At the PET-OMat-S (machine-learned potential) level, Hf₃N₄ [C2/m, no. 12] (ε_biax = -0.75% in the (001) plane) shows an energy relative to the unstrained cell of 1.841 meV/atom and a mean in-plane stress, positive in tension of -2.985 GPa.
At the PET-MAD-S 1.6 (machine-learned potential) level, Rb4CdP2 [R-3m] shows an energy of formation of -0.46 eV per atom.
According to DFT (PBEsol), NbMoRhAl₅ [Pmm2, no. 25] (remark: without LO-TO splitting) has a top optical phonon of 389 cm⁻¹.
At the DFT (PBEsol) level, BaAgIn₆ [P4/mmm, no. 123] shows an energy of formation of -0.27 eV per atom.
At the DFT (r2SCAN) level, TiSnS4 [P2221] (remark: doubtful) shows a hole mass (harmonic mean over directions) of 2.491 m_e.
At the DFT (r2SCAN) level, Cs₄Cu₄TeSe₃ [Cm, no. 8] (remark: doubtful) shows a hole mass (harmonic mean over directions) of 0.584 m_e.
According to PBEsol+D3(BJ), LiBeP [R-3m, no. 166] has an energy of formation of -0.54 eV per atom.
At the DFT (PBEsol) level, CuNi2Co3 [P4/mmm] shows an elastic constant C13 of 169.4 GPa, an elastic constant C33 of 308.2 GPa, an elastic constant C44 of 148.8 GPa, a largest spin moment on one atom of 1.697 μB, a Poisson's ratio (Hill average) of 0.296 and a longitudinal speed of sound in a polycrystal of 6.217 km/s.
According to DFT (LDA), NiCo₂SiGe [P-6m2, no. 187] has an energy of formation of -0.38 eV per atom.
According to r2SCAN-L, Ga5AlP6 [P31m] (remark: doubtful: it includes the strain energy of another functional's geometry) has an energy of formation of -0.53 eV per atom.
According to DFT (PBEsol), Si₄GeSn₃ [P2, no. 3] (+1.2% strain applied along the [001] axis) has a volume of 25.4 Å³ per atom.
At the DFT (LDA) level, Zn₂GaAl₂ [P-3m1, no. 164] shows a calculated band gap of 0.00 eV.
At the PET-MAD-S 1.6 (machine-learned potential) level, HfSiC₂ [P6₃mc, no. 186] shows a shear modulus (Hill average) of 76.79 GPa, a Young's modulus (Hill average) of 198.8 GPa, an elastic constant C11 of 280.1 GPa, an elastic constant C12 of 93.45 GPa, an elastic constant C13 of 103.9 GPa and an elastic constant C33 of 285.5 GPa.
At the PBEsol on HSE06 bands + SOC level, SiP [R-3m, no. 166] (ε_biax = +1% in the (0001) plane) shows an electron mobility at 300 K (mean over directions) of 213.8 cm²/(V s) and an electron mobility at 300 K (in the strained plane, on average) of 279.1 cm²/(V s).
At the DFT (r2SCAN) level, LaAu₂Pb₂ [I4/mmm, no. 139] shows a density of 11.70 g/cm³, a mean distance to the nearest neighbour of 2.985 Å, a lattice constant a of 4.879 Å, a lattice constant c of 11.30 Å and a mean distance from the Pb site to its 5 nearest neighbours of 2.820 Å.
At the DFT (PBEsol) level, SbVO₄ [I4₁/amd, no. 141] (remark: without LO-TO splitting) shows a top optical phonon of 844 cm⁻¹.
At the DFT (PBEsol) level, Ru₅Cu [P-6m2, no. 187] shows a density of states within about 0.2 eV of the Fermi level of 0.837 states/eV per atom, a shear modulus (Hill average) of 152.7 GPa, a Young's modulus (Hill average) of 391.3 GPa, an elastic constant C11 of 556.4 GPa, an elastic constant C12 of 190.8 GPa and an elastic constant C13 of 167.2 GPa.
At the DFT (r2SCAN) level, Cs3KRb2Au3Br3 [Cm] (on the lattice of Cs3KRb2Au3Cl3) shows a calculated band gap of 3.20 eV.
At the DFT (r2SCAN) level, TiO₂-II [Pbcn, no. 60] (applied [001]–[100] shear of +1.8%) shows an energy relative to the unstrained cell of 1.360 meV/atom and a shear stress of 2.368 GPa.
At the SCAN level, Ta6As5P [P-62m] shows a density of states within about 0.4 eV of the Fermi level of 0.168 states/eV per atom.
According to DFT (r2SCAN), RuRhPtAl₃ [Amm2, no. 38] (ε_biax = -1.5% in the (001) plane) has a lattice constant a of 3.038 Å, a lattice constant b of 4.115 Å, a lattice constant c of 12.71 Å, a density of 10.03 g/cm³, a mean distance to the nearest neighbour of 2.559 Å and a shortest distance from Rh to its first shell of neighbours of 2.561 Å.
At the DFT (LDA) level, TaNbCSe₂ [P3m1, no. 156] shows a volume of 16.3 Å³ per atom.
In experiments on Al (Fm-3m), the volume is 16.41 Å³/atom (diffraction). At the PET-OMAD-S (machine-learned potential) level, Al [Fm-3m, no. 225] shows a volume of 16.2 Å³ per atom.
At the TASK level, Zr₂N₂O [I4/mmm, no. 139] (ε_biax = +1.6% in the (001) plane) shows a calculated band gap of 2.30 eV.
According to PET-OMAD-S (machine-learned potential), LaPd₂Al [R-3m, no. 166] has a lowest optical phonon at the zone centre (negative if imaginary) of 78.00 cm⁻¹.
According to hybrid DFT (HSE06), Mg₅S₄Te [I-4m2, no. 119] (ε_biax = +1.5% in the (001) plane) has a lattice constant a of 4.198 Å, a lattice constant c of 28.11 Å, a density of 2.530 g/cm³, a mean distance to the nearest neighbour of 2.503 Å, a shortest distance from Te to its first shell of neighbours of 2.738 Å and a longest distance from Te to its first shell of neighbours of 2.738 Å.
According to DFT (r2SCAN), Zn₂GeSiN₄ [I-42m, no. 121] has a calculated smallest direct gap of 2.289 eV.
According to WC, Ti₂WSi₂ [P4/mbm, no. 127] has a density of states within about 0.2 eV of the Fermi level of 0.405 states/eV per atom.
In the lab, FeSbS (P21/c) shows a volume of 16.63 Å³/atom (diffraction). At the hybrid DFT (HSE06) level, FeSbS [Pmn2₁, no. 31] (remark: doubtful) shows a volume of 17.5 Å³ per atom.
According to DFT (r2SCAN), Ge₂SeTe [I-42d, no. 122] (remark: without LO-TO splitting) has a top optical phonon of 170 cm⁻¹.
At the PBE0 level, HgBe₄S₅ [I-4m2, no. 119] (-3% strain applied along the [110] axis) shows a calculated band gap of 3.76 eV.
According to DFT (r2SCAN), Mg2PbSiSb4 [I-4] has an energy of formation of -0.12 eV per atom.